Simulation summary

Ge2NiPd (Pmn2_1) by PBEsol => lattice constant a 3.516 Å, lattice constant b 5.536 Å, lattice constant c 5.977 Å, density 8.860 g/cm³, mean distance to the nearest neighbour 2.405 Å, shortest distance between two atoms 2.397 Å
rutile titanium dioxide by LDA => lattice constant a 4.553 Å, lattice constant c 2.921 Å, density 4.380 g/cm³, mean distance to the nearest neighbour 1.930 Å, shortest distance between two atoms 1.930 Å [experiment: a = 4.594, c = 2.959 Å (rutile), density 4.25 g/cm³ (rutile, from X-ray cell)]
GeSiSn (P3m1), Ga(Ge) (next to 3 Ge and 1 Sn), 1 in 8 by PBEsol => lattice constant a 4.164 Å, lattice constant c 10.22 Å, mean distance from the doped site to its 4 nearest neighbours 2.526 Å, change in volume per atom -0.175 %
N4TiWZr2 (P4/mmm) by PBE => lattice constant a 4.453 Å, lattice constant c 4.456 Å, density 8.837 g/cm³, mean distance to the nearest neighbour 2.226 Å, mean distance from W to its 6 nearest neighbours 2.227 Å
CePdBi (F-43m) by PBE => lattice constant a 6.870 Å, density 9.332 g/cm³, mean distance to the nearest neighbour 2.975 Å, shortest distance between two atoms 2.975 Å [experiment: a = 6.818 Å (powder, X-ray diffraction)]
MoSSe (Pnma) by r2SCAN+D3(BJ) => lattice constant a 12.82 Å, lattice constant b 3.233 Å, lattice constant c 5.591 Å, density 5.931 g/cm³, mean distance to the nearest neighbour 2.440 Å, mean spacing of the layers 6.410 Å
AlH6K2Li (R-3m) by PBE => lattice constant a 5.615 Å, lattice constant c 27.33 Å
L11 PtCu (R-3m), Ag substituting for Pt, 6.25% Ag by r²SCAN => lattice constant a 2.731 Å, lattice constant c 12.72 Å, mean distance from the doped site to its 12 nearest neighbours 2.705 Å, change in volume per atom 0.345 %
NaSbTe2 (R-3m) by r²SCAN => lattice constant a 4.402 Å, lattice constant c 22.70 Å
CdGe2O7Sn (C2) by PBE => lattice constant a 6.980 Å, lattice constant b 8.811 Å, lattice constant c 4.922 Å, density 5.486 g/cm³, mean distance to the nearest neighbour 1.838 Å, β of the conventional cell 102.4 °
Ge3N8Si3 (Pm), Ga(Si) (site 2 of 3), 1 in 6 by LDA => lattice constant a 7.837 Å, lattice constant b 2.997 Å, lattice constant c 7.894 Å, mean distance from the doped site to its 4 nearest neighbours 1.855 Å, change in volume per atom 2.225 %
Al6CuRu5 (Cmmm) by PBEsol => lattice constant a 5.953 Å, lattice constant b 17.70 Å, lattice constant c 3.002 Å
CaCuP (P63/mmc), Pd substituting for Cu, 1 in 8 by r²SCAN => lattice constant a 4.015 Å, lattice constant c 7.963 Å, mean distance from the doped site to its 3 nearest neighbours 2.384 Å, change in volume per atom 1.100 %
Cu2CdGeTe4 (C2), P substituting for Te (site 1 of 2), under +0.75% of biaxial strain in the (110) plane, 1 in 20 by PBE => lattice constant a 8.600 Å, lattice constant b 12.50 Å, lattice constant c 6.161 Å, mean distance from the doped site to its 4 nearest neighbours 2.372 Å, change in volume per atom -1.161 %
HfNb2Si4Ti (R3m) by r²SCAN => lattice constant a 3.660 Å, lattice constant c 35.87 Å
HfSTe (P3m1) by PBE+D3(BJ) => lattice constant a 3.736 Å, lattice constant c 6.241 Å, density 7.443 g/cm³, mean distance to the nearest neighbour 2.647 Å, mean distance from Te to its 3 nearest neighbours 2.881 Å
manganese diboride (P6/mmm) by PBEsol => lattice constant a 2.987 Å, lattice constant c 2.881 Å [experiment: a = 3.009, c = 3.037 Å (hexagonal)]
B2GaInN4 (I-4) by PBEsol => lattice constant a 4.309 Å, lattice constant c 7.684 Å, density 6.102 g/cm³, mean distance to the nearest neighbour 1.713 Å, mean distance from In to its 4 nearest neighbours 2.097 Å
In3GaAs4 (P-43m), Fe substituting for Ga, 1 in 4 by PBE => lattice constant a 6.069 Å, mean distance from the doped site to its 4 nearest neighbours 2.444 Å, change in volume per atom -0.461 %
Al5As3GaP2Sb (Cm), Zn(Al) (next to 1 As, 1 P and 2 Sb), 6.67% Zn by r²SCAN => lattice constant a 14.98 Å, lattice constant b 3.949 Å, lattice constant c 9.654 Å, mean distance from the doped site to its 4 nearest neighbours 2.495 Å, change in volume per atom -0.502 %
HfTaSe4 (C2/m) by PBE+D3(BJ) => lattice constant a 13.65 Å, lattice constant b 3.561 Å, lattice constant c 6.193 Å, density 8.344 g/cm³, mean distance to the nearest neighbour 2.613 Å, β of the conventional cell 116.8 °
InN6Sc4Y (C2/m) by PBEsol => lattice constant a 5.585 Å, lattice constant b 9.758 Å, lattice constant c 5.582 Å
CuLiNa2Se2 (P-6m2), As(Se) (next to 3 Cu), 1 in 18 by PBEsol => lattice constant a 4.135 Å, lattice constant c 7.987 Å, mean distance from the doped site to its 3 nearest neighbours 2.337 Å, change in volume per atom 0.365 %
Ni3PtSi4 (R3) by LDA => lattice constant a 6.470 Å, lattice constant c 7.833 Å